DFT results

STeZn$_{2}$ (P-4m2, #115) | PET-OMat-S (machine-learned potential) (remark: without LO-TO splitting) | top optical phonon: 247 cm-1
Pt$_{8}$Zr (I4/mmm, #139) | r²SCAN (remark: without LO-TO splitting) | top optical phonon: 206 cm-1
CsKS (R-3m, #166) | PBEsol | mean electron mass: 0.35 m_e
Ba$_{4}$Bi$_{2}$CaO$_{2}$ (P4/mmm, #123) | PBEsol | bulk modulus: 41 GPa
MoTi$_{3}$ (Immm, #71), on the lattice of V3Mo | HSE06 | density of states within about 0.2 eV of the Fermi level: 0.921 states/eV per atom | mean Fermi velocity: 3.956 10⁵ m/s
Nb$_{11}$Ni (Immm, #71) | r²SCAN | lowest optical phonon at the zone centre (negative if imaginary): 106.1 cm⁻¹
NbSn3S2Se6 (P3m1), on the lattice of NbMo3S2Se6 | LDA | theoretical band gap: 0.00 eV
LaNi$_{4}$Zn (Cmmm, #65) | MACE-MPA-0 (machine-learned potential) | bulk modulus: 116 GPa
Fe2P-type GePd$_{2}$ | rev-vdW-DF2 | theoretical band gap: 0.00 eV
CIn$_{2}$Mg$_{6}$ (P4/mmm, #123) | HSE06 | bulk modulus: 52 GPa
YMoGe (P4/nmm) | HSE06 | lowest optical phonon at the zone centre (negative if imaginary): 107.9 cm⁻¹
C$_{2}$Cl$_{4}$S$_{2}$ (P2$_{1}$/c, #14), at 6 GPa | PET-OMat-S+D3(BJ) (machine-learned potential) | volume: 17.0 Å³/atom
RbHI2 (I4/mcm), on the lattice of CsHI2 | PBEsol (remark: without LO-TO splitting) | top optical phonon: 867 cm-1
LuTe (P4/nmm, #129) | OFR2 | volume: 26.2 Å³/atom; vs expt.: LuTe (Fm-3m): volume = 26.48 Å³/atom (diffraction)
Ca$_{2}$Cu$_{4}$S$_{3}$Se (Cm, #8) | r²SCAN (remark: without LO-TO splitting) | top optical phonon: 299 cm-1
F$_{6}$NaOs (R-3m, #166) | SevenNet-l3i5 (machine-learned potential) | lowest optical phonon at the zone centre (negative if imaginary): -84.05 cm⁻¹
AlCaSiZn$_{2}$ (Imm2, #44) | HSEsol (remark: without LO-TO splitting) | top optical phonon: 375 cm-1
Al$_{3}$Cu$_{3}$NbTa (P4mm, #99), +3% biaxial strain in the (001) plane, other dimensions held | HSEsol | theoretical band gap: 0.00 eV
In$_{4}$P$_{3}$Sb (Amm2, #38) | r2SCAN+SOC | volume: 28.0 Å³/atom
AsRhTi (P-62m, #189) | LDA (VWN) | density of states within about 0.2 eV of the Fermi level: 0.633 states/eV per atom
CoSiSn (F-43m, #216) | RPA@r2SCAN | energy of formation: -0.02 eV/atom
NbZr$_{2}$ (I4/mmm, #139), on the lattice of Ta2Nb | BEEF-vdW | density of states within about 0.2 eV of the Fermi level: 1.552 states/eV per atom | mean Fermi velocity: 3.891 10⁵ m/s | Drude plasma energy (mean over directions): 6.770 eV | Drude plasma energy (in the basal plane): 7.214 eV | Drude plasma energy (along c): 5.781 eV | resistivity times mean free path, ρλ (mean over directions): 5.130 10⁻¹⁶ Ω m²
GaGeMo$_{4}$ (P4/mmm, #123) | LDA | density of states within about 0.2 eV of the Fermi level: 0.729 states/eV per atom
O$_{5}$SiSr$_{3}$ (I4/mcm, #140) | optB88-vdW | theoretical band gap: 4.02 eV
Br$_{2}$Cl$_{2}$Cu$_{2}$Hg (C2, #5) | PBEsol | energy of formation: -0.49 eV/atom
As$_{4}$BGa$_{2}$In (R3m, #160) | GFN1-xTB (tight binding) | volume: 21.6 Å³/atom
Ge$_{4}$MgSSe$_{4}$ (R3m, #160) | HISS (remark: doubtful: it relaxed to a cell whose proportions differ from the given one's by over 8%) | theoretical band gap: 1.17 eV
Li$_{2}$Na$_{2}$P$_{2}$Sr (R-3m, #166) | PBEsol | elastic constant C33: 57.91 GPa | elastic constant C44: 27.49 GPa | Poisson's ratio (Hill average): 0.186 | longitudinal speed of sound in a polycrystal: 5.614 km/s | transverse speed of sound in a polycrystal: 3.487 km/s | elastic Debye temperature: 418.4 K
HgSSe$_{3}$Zn$_{3}$ (P3m1, #156) | HSE06 (remark: without LO-TO splitting) | top optical phonon: 311 cm-1
AtCl$_{3}$ (Cmc2$_{1}$, #36), +3.6% shear strain between [100] and [001] | r2SCAN+D3(BJ) | mean distance to the nearest neighbour: 2.535 Å | shortest distance from At to its first shell of neighbours: 2.460 Å | longest distance from At to its first shell of neighbours: 2.768 Å
AuScSe$_{2}$ (P-3m1, #164) | MACE-MPA-0+D3(BJ) (machine-learned potential) | volume: 21.2 Å³/atom
BaCoIr$_{2}$ (R3m, #160) | MACE-MPA-0 (machine-learned potential) | volume: 23.1 Å³/atom